{"compound": "Ca2P6O17", "space_group": "P21", "method": "DFT-r2SCAN", "ΔEf [eV atom⁻¹]": -2.55}
{"compound": "Li2SrMg2", "space_group": "R-3m", "system": "(10-14) surface", "method": "DFT-r2SCAN", "E_surf [J/m²]": 0.53}
{"compound": "ZnWO4", "space_group": "P2/c", "system": "temperature: 900, bands: hse06, doping: 19", "method": "r2SCAN's bands fitted to HSE06's (with spin-orbit coupling)", "band gap Eg used in the calculation (HSE06 including spin–orbit interaction, overlap counted as negative) [eV]": 4.52}
{"compound": "InNb3O9", "space_group": "Pmc21", "method": "HSE06, with a core hole", "spread of O 1s binding energies across sites (HSE06) [eV]": 0.66}
{"compound": "TiVO3", "space_group": "R-3", "system": "temperature: 300", "method": "Boltzmann equation in the hybrid HSE06", "mode-averaged relative phonon linewidth ⟨Γ/ω⟩ (HSE06 + BTE, 300 K) [%]": 1.63, "fractional contribution of the wave-like channel to κph at T = 300 K (BTE, HSE06 force constants) [%]": 2.84}
{"compound": "YScO3", "space_group": "Pnma", "method": "PBE0", "DFT-PBE0 energy gap Eg [eV]": 7.09, "experimental value": "YScO3 (phase not stated): band gap = 5.8 eV (film, co-sputtered on Ge)"}
{"compound": "PbCuAsO4", "space_group": "P2/c", "method": "r2SCAN+U+rVV10", "calculated energy band gap [eV]": 2.36}
{"compound": "BiMg2GaN4", "space_group": "Pmn21", "method": "DFT-r2SCAN", "average volume per atom [Å3/atom]": 13.5}
{"compound": "Mg2NbN3", "space_group": "Cmc21", "system": "(100) surface", "method": "DFT-r2SCAN", "ionization energy [eV]": 4.87}
{"compound": "BaZr(PO4)2", "space_group": "P-3m1", "system": "(0001) surface", "method": "DFT-r2SCAN", "E_surf [J/m²]": 0.62}
{"compound": "(10-10) D019 Fe3Ga surface", "method": "DFT-r2SCAN", "E_surf [J/m²]": 1.75}
{"compound": "BaMg5As4", "space_group": "P-3m1", "method": "DFT-HSE06", "calculated direct gap Eg^dir [eV]": 1.78}
{"compound": "InSbTe3", "space_group": "R3m", "method": "strained cells' stresses (r2SCAN+rVV10)", "P-wave modulus (AMSET input) [GPa]": 45}
{"compound": "NiPdF6", "space_group": "R-3", "method": "r2SCAN+U", "average volume per atom [Å3/atom]": 11.7}
{"compound": "MnTiO3-II", "method": "HSE06, on the structure from r2SCAN+U, of the electrons alone, at long wavelengths", "birefringence δ": 0.151, "index of refraction (n)": 2.279, "experimental value": "MnTiO3 (pyrophanite): refractive index = 2.48 (at 589 nm, single listed index); MnTiO3 (pyrophanite, R-3): size of the birefringence = 0.27 (at 589 nm)"}
{"compound": "(031) DyTiFe5Co6 surface", "space_group": "Imm2", "method": "DFT-r2SCAN", "E_surf [J/m²]": 2.32}
{"compound": "Li2MgCl4", "space_group": "Imma", "method": "Boltzmann equation in r2SCAN", "off-diagonal fraction κOD/κL at 300 K (BTE, r2SCAN) [%]": 16.20, "highest-to-lowest directional ratio of lattice thermal conductivity κl at 300 K obtained by solving the BTE with r2SCAN force constants": 1.58, "minimum principal component of κph(300 K) from the BTE at the r²SCAN level [W/m·K]": 1.96, "average relative linewidth ⟨Γ/ω⟩ at 300 K from the r2SCAN phonon Boltzmann equation [%]": 5.76, "average lattice thermal conductivity at 300 K (r2SCAN) [W/m·K]": 2.34}
{"compound": "CuGeON", "space_group": "Pmc21", "method": "DFT-HSE06", "maximum directional lattice thermal conductivity κ_lat at T = 300 K (BTE with HSE06 force constants) [W/m·K]": 32.42}
{"compound": "Hg4BeS5", "space_group": "I-4", "method": "DFT-r2SCAN", "ΔEf [eV atom⁻¹]": -0.39}
{"compound": "LaPd2Al3", "space_group": "P6/mmm", "method": "anisotropic Eliashberg theory in r2SCAN", "superconducting transition temperature from anisotropic Eliashberg theory with the r2SCAN functional [K]": 0.8, "experimental value": "superconducting temperature = 0.8 K"}
{"compound": "(30-31) NiRh3 surface", "space_group": "P63/mmc", "method": "DFT-r2SCAN", "E_surf [J/m²]": 2.31}
{"compound": "(10-10) Ba4Nb2O9 surface", "space_group": "P-62m", "method": "DFT-PBEsol", "E_surf [J/m²]": 0.85}
{"compound": "orthorhombic K3SbS4", "method": "r2SCAN+rVV10", "Debye sound velocity [km/s]": 1.51, "maximum sound velocity over all directions [km/s]": 4.07, "minimum acoustic velocity v_min over all propagation directions [km/s]": 0.48, "polycrystalline specific acoustic impedance ρv_L [MRayl]": 8.4, "Cahill–Watson–Pohl κL,min at T = 300 K [W/m·K]": 0.35}
{"compound": "Lu6WO12", "space_group": "R-3", "method": "DFT-r2SCAN", "κ_lat along the a axis at 300 K from the phonon Boltzmann equation in r2SCAN [W/m·K]": 3.68, "r2SCAN lattice thermal conductivity κL in the b direction at 300 K from the phonon Boltzmann equation [W/m·K]": 3.68, "lattice thermal conductivity along the c axis at 300 K (BTE, r2SCAN) [W/m·K]": 4.72, "r2SCAN BTE mean free path Λ50 at 50% thermal conductivity accumulation at 300 K [nm]": 48.9, "isotropic average of the lattice thermal conductivity tensor at 300 K without isotopic disorder (phonon Boltzmann equation, r2SCAN meta-GGA) [W/m·K]": 4.03, "proportion of heat-carrying phonon scattering due to four-phonon interactions in an r2SCAN BTE calculation at 300 K [%]": 14.4}